r²SCAN predicts that β-Mn-type Mo3Al2C (under uniaxial strain of +1.6% in the [111] direction) has a cell volume per atom of 13.5 A^3/atom. HSE06+D3 predicts that CdI2-type NiO2 (strained +1.12% in shear between [11-20] and [1-100]) has a mean nearest-neighbour (NN) spacing of 1.843 Å, a minimum distance from Ni to its nearest neighbors of 1.843 Å and a longest Ni bond length in the first coordination shell of 1.850 Å. GGA-PBEsol predicts that Zr4HfTaMo2C8 (C2/m) (-2% biaxial strain parallel to (001)) has an electronic DOS in a window of about ±0.4 eV centered on the Fermi energy of 0.320 states/eV per atom, a strain energy of 17.05 meV atom⁻¹ and an average in-plane normal stress (+ tensile, − compressive) of -11.88 GPa. PET-OMat-S (machine-learned potential) predicts that CuGaSiSe4 (Ama2) has a cell volume per atom of 24.1 A^3/atom. PET-OMat-S (machine-learned potential) gives Ca3MgZn2N2As2 (Pm) an incompressibility of 55 GPa. HSE gives TiAu4 (Pnma) an electronic DOS in a window of about ±0.4 eV centered on the Fermi energy of 0.311 states/eV per atom and an E − E(I4/m) of 2.29 meV atom⁻¹. HSE06+D3 gives ZrSnTe4 (Cmc21) (under uniaxial strain of +1.5% in the [010] direction) a lattice parameter a of 4.052 Å, a lattice constant b of 16.87 Å, a unit-cell parameter c of 11.34 Å, a density of 6.174 g/cm³, a mean nearest-neighbour (NN) spacing of 2.815 Å and a minimum distance from Te to its nearest neighbors of 2.715 Å. PET-OMat-S (machine-learned potential) predicts that Pb3CdSeTe3 (Cm) (+1% biaxial strain parallel to (001)) has a cell volume per atom of 33.2 A^3/atom. GGA-PBEsol predicts that ZrTiNi2Si2 (P-4m2) (cell parameters taken from ZrTiPt2Si2) has a ΘD (elastic) of 444.4 K. HSE gives HfZr2Ni4Ge4 (Immm) a formation energy from the elements of -0.77 eV per atom. WC predicts that Ir3Sn7 (Im-3m) has an electronic DOS in a window of about ±0.4 eV centered on the Fermi energy of 0.316 states/eV per atom. r2SCANh predicts that MgAl2SiO6 (R3) has a calculated electronic band gap of 7.93 eV. rVV10 predicts that C3H4I2O2 (P21/c) has a cell volume per atom of 16.0 A^3/atom. As measured, C3H4I2O2 (P21/c) has a volume of 16.35 Å³/atom (130 K, diffraction). r2SCAN+D3(BJ) gives W4Se5S3 (Cm) (-0.75% uniaxial strain along [010]) a cell volume per atom of 19.5 A^3/atom. GGA-PBEsol gives Ti3Ni4Ge4 (Immm) (-1% biaxial strain in the (001) plane) a cell volume per atom of 13.4 A^3/atom. GGA-PBEsol gives hexagonal NbSi2 a second-order elastic constant C33 of 468.5 GPa, a second-order elastic constant C44 of 138.6 GPa, an isotropic Poisson ratio (VRH) of 0.185, a vL (polycrystal) of 8.213 km s⁻¹, a vt (polycrystal) of 5.105 km s⁻¹ and a ΘD (elastic) of 688.8 K. Experimentally, it has a C33 of 468 GPa (single crystal, resonant ultrasound spectroscopy), a C44 of 145.3 GPa (single crystal, resonant ultrasound spectroscopy), a Poisson's ratio of 0.18 (single crystal, isotropic average of resonant ultrasound elastic constants) and a Debye temperature of 579 K (calorimetric, low-temperature specific heat). HSE gives PtFe5 (C2/m) (magnetic ordering: ferromagnetic) a cell volume per atom of 12.9 A^3/atom. DFT-LDA predicts that B2 CaTe (external pressure of 1 GPa) has a cell volume per atom of 27.1 A^3/atom. In the lab, CaTe (Fm-3m) at ambient pressure shows a volume of 31.93 Å³/atom (diffraction). GGA-PBEsol gives TaTiW2 (Fm-3m) a cell volume per atom of 16.1 A^3/atom. PET-OMat-S (machine-learned potential) gives CoAu2Sn2 (P3m1) (remark: doubtful: it relaxed to a cell whose proportions differ from the given one's by over 8%) a second-order elastic constant C44 of 30.27 GPa, an isotropic Poisson ratio (VRH) of 0.388, a vL (polycrystal) of 2.849 km s⁻¹, a vt (polycrystal) of 1.218 km s⁻¹ and a ΘD (elastic) of 150.1 K. HSE gives La12Zn3Al (P4/mmm) a formation energy from the elements of -0.11 eV per atom. EAM (force field) predicts that MoFe2Pt3 (P4/mmm) (-1.6% biaxial strain in the (001) plane) has a cell volume per atom of 13.7 A^3/atom. r²SCAN predicts that Ti2O3 (Ia-3) has a cell volume per atom of 10.7 A^3/atom. Measurements on Ti2O3 (R-3c) find a volume of 10.44 Å³/atom (diffraction). SevenNet-l3i5 (machine-learned potential) gives BiGa2AlN4 (I-4) (remark: doubtful: the cell is unstable against strain in DFT) a second-order elastic constant C44 of 46.84 GPa, an isotropic Poisson ratio (VRH) of 0.363, a vL (polycrystal) of 5.590 km s⁻¹, a vt (polycrystal) of 2.592 km s⁻¹ and a ΘD (elastic) of 366.7 K. PET-MAD-S 1.6 (machine-learned potential) predicts that Ag2CuAlS4 (I-4) has a cell volume per atom of 20.6 A^3/atom. HSE gives Ga4PAsSb2 (Amm2) an E_onset (α = 10 μm⁻¹) of 2.128 eV, a R at 589 nm of 35.32 %, a refractive index n (λ = 589 nm) of 3.877, a k at 589 nm of 0.441, a refractive index n (λ = 193 nm) of 1.400 and a k at 193 nm of 2.691. PBEsol+DMFT gives V3Mn4Ge (R-3m) a maximum PM-phase persistent d-shell moment of 0.680 μ_B, a largest instantaneous d-shell moment m_inst of 2.165 μ_B and a quasiparticle mass enhancement factor m*/mb of 1.713. MS0 gives LiBSe2 (I-42d) (under uniaxial strain of -1% in the [001] direction) a me* of 0.41 m_0. rev-vdW-DF2 predicts that TeSeO4 (C2) has a formation energy from the elements of -0.93 eV per atom. PET-OMat-S (machine-learned potential) gives Ti5Ni3 (Im-3m) an incompressibility of 135 GPa. r²SCAN gives Zn4Cd6SeSTe8 (P1) ((001)-plane biaxial strain: +1%, cell clamped out of plane) a me* of 0.10 m_0. HSE gives a two-dimensional structure of NiO (cell parameters taken from SnO) a maximum local spin moment of 0.000 μ_B.